IrPdSi2 in Pmn21, +3% biaxial strain in the (001) plane / PET-MAD-S 1.6 (machine-learned potential) / mean atomic volume 14.9 Å³/atom
rock-salt zirconium nitride / GGA-PBE / mean atomic volume 12.1 Å³/atom; vs experiment: volume 11.99 Å³/atom (diffraction)